{"formula": "Zr₄S₂Se₃Te₃", "sg": "#156", "xc": "r²SCAN+rVV10", "atomic volume [Å³ per atom]": 27.0}
{"formula": "Sr5CoSn3O12", "sg": "Cm", "xc": "PBE+U", "formation energy [eV per atom]": -2.58}
{"formula": "tungsten molybdenum sulfide (W₃MoS₈)", "sg": "#187", "xc": "r²SCAN+rVV10", "a [Å]": 3.171, "lattice constant c [Å]": 24.96, "ρ [g/cm^3]": 6.908, "mean nearest-neighbor separation [Å]": 2.406}
{"formula": "Mn-Sn-Bi compound Mn₆SnBi", "sg": "#187", "case": "ε_biax = -1% in the (11-20) plane", "xc": "PBE", "electronic density of states near the Fermi level (within about 0.2 eV) [states/eV per atom]": 0.817, "DOS spin polarization near E_F [%]": 5.69, "maximum site-projected spin moment [Bohr magnetons]": 1.760, "ΔE vs. the undeformed cell [meV per atom]": 2.109, "average in-plane stress (tensile positive) [GPa]": -2.630}
{"formula": "2H-AgCoO2", "sg": "P63/mmc", "xc": "vdW-DF", "calculated direct band gap [eV]": 0.574}
{"formula": "scandium gallium nitride (ScGaN₂)", "sg": "#166", "case": "ε_biax = +0.5% in the (0001) plane", "xc": "PET-MAD-S 1.6 (machine-learned potential)", "atomic volume [Å³ per atom]": 10.4}
{"formula": "titanium niobium nitride (Ti₂Nb₃N₅)", "sg": "#12", "case": "+2% [100] uniaxial strain, lateral dimensions fixed", "xc": "optB88-vdW", "calculated E_g [eV]": 0.00}
{"formula": "HfSn2Se6", "case": "sheet", "xc": "revPBE", "electron affinity χ [eV]": 5.24}
{"formula": "FePd (iron palladium)", "sg": "#166", "case": "FM spin arrangement", "xc": "PBE", "calculated E_g [eV]": 0.00}
{"formula": "lead germanide (PbGe₁₁)", "sg": "#156", "xc": "PET-OMAD-S (machine-learned potential)", "atomic volume [Å³ per atom]": 24.2}
{"formula": "Ni-Cu-Al compound NiCuAl₂", "sg": "#123", "case": "ε_biax = -4.5% in the (110) plane", "xc": "PBE", "out-of-plane strain normal to (110) [%]": 3.228}
{"formula": "gallium aluminum oxide (GaAlO₃)", "sg": "#8", "experiment": "GaAlO3 (alloy, R-3c): band gap 6.45 eV (film, XPS energy-loss onset)", "xc": "PBEsol", "calculated direct band gap [eV]": 3.260}
{"formula": "HfZrGe2O8", "sg": "I-4", "case": "+1.5% biaxial strain in the (100) plane", "xc": "PBEsol", "calculated E_g [eV]": 3.87}
{"formula": "W-Mo compound WMo₃", "sg": "#10", "xc": "AM05", "calculated E_g [eV]": 0.00}
{"formula": "yttrium scandium gallium nitride (YScGaN₃)", "sg": "#156", "xc": "SevenNet-0+D3(BJ) (machine-learned potential)", "lowest zone-center optical phonon frequency (negative if imaginary) [cm^-1]": 89.25}
{"formula": "Mg4SnSiO8", "sg": "P3m1", "case": "+0.5% uniaxial strain along [0001]", "xc": "PBEsol", "directionally averaged hole effective mass (harmonic mean) [mₑ]": 3.439, "ΔE vs. the undeformed cell [meV per atom]": 0.201, "axial stress under uniaxial loading (tensile positive) [GPa]": 1.352}
{"formula": "Ge2Al2Se5", "sg": "P-3m1", "xc": "rev-vdW-DF2", "atomic volume [Å³ per atom]": 22.0}
{"formula": "ThHg2", "sg": "P63/mmc", "case": "-2.4% biaxial strain in the (10-10) plane", "xc": "PBEsol", "lowest zone-center optical phonon frequency (negative if imaginary) [cm^-1]": 56.54}
{"formula": "RbPbI₂Br", "sg": "#123", "case": "under an applied pressure of 1 GPa", "xc": "PBE", "CBM effective mass [mₑ]": 0.16}
{"formula": "CuBr2", "sg": "P21/c", "xc": "SCAN", "calculated E_g [eV]": 0.00}
{"formula": "yttrium nickel boride (YNi₄B)", "sg": "#191", "xc": "optB88-vdW", "electronic density of states near the Fermi level (within about 0.4 eV) [states/eV per atom]": 0.561}
{"formula": "InNaO", "sg": "P4222", "xc": "r2SCAN", "ρ [g/cm^3]": 4.006, "mean nearest-neighbor separation [Å]": 2.187, "a [Å]": 7.223, "lattice constant c [Å]": 4.887, "⟨d_NN⟩ (Na site, 2-fold coordination) [Å]": 2.175}
{"formula": "Ru-Pt-Ag compound Ru₂PtAg", "sg": "#156", "case": "under an applied pressure of 4 GPa", "xc": "PBEsol", "electronic density of states near the Fermi level (within about 0.4 eV) [states/eV per atom]": 0.670}
{"formula": "iron cobalt boride (FeCoB₂)", "sg": "#31", "case": "uniaxial strain ε = +1.5% along [010]", "xc": "PBEsol", "a [Å]": 2.966, "cell length b [Å]": 5.293, "lattice constant c [Å]": 3.910, "ρ [g/cm^3]": 7.378, "mean nearest-neighbor separation [Å]": 1.950, "shortest Fe–X distance (X in the first shell) [Å]": 2.110}
{"formula": "MgB2SnO6", "sg": "R-3", "xc": "PBE", "calculated direct band gap [eV]": 3.664}
{"formula": "SrCaPbTiO₆", "sg": "#82", "case": "ε_biax = -0.75% in the (001) plane", "xc": "HSE06", "calculated direct band gap [eV]": 3.215}
{"formula": "HfSSe", "sg": "#156", "case": "uniaxial strain ε = -4.5% along [0001]", "xc": "MACE-MPA-0+D3(BJ) (machine-learned potential)", "remark": "without LO-TO splitting", "top zone-centre optical mode [cm^-1]": 311}
{"formula": "Sc4HfZrO10", "sg": "Amm2", "case": "-0.5% biaxial strain in the (001) plane", "xc": "PBEsol", "ΔE vs. the undeformed cell [meV per atom]": 0.731, "average in-plane stress (tensile positive) [GPa]": -1.504}
{"formula": "Mg3SnSi2N6", "sg": "P31m", "xc": "rSCAN", "calculated E_g [eV]": 0.73}
{"formula": "GaAlNSb", "sg": "#25", "xc": "PBEsol", "ρ [g/cm^3]": 5.301, "mean nearest-neighbor separation [Å]": 2.134, "a [Å]": 3.223, "cell length b [Å]": 3.978, "lattice constant c [Å]": 5.680, "⟨d_NN⟩ (N site, 4-fold coordination) [Å]": 1.997}
{"formula": "barium calcium titanium oxide (BaCaTi₂O₆)", "sg": "#225", "xc": "vdW-DF-cx", "CBM effective mass [mₑ]": 0.57}
{"formula": "CuCoSeTe", "case": "2D slab", "xc": "revPBE", "remark": "doubtful: it includes the strain energy of another functional's geometry", "formation energy [eV per atom]": -0.06}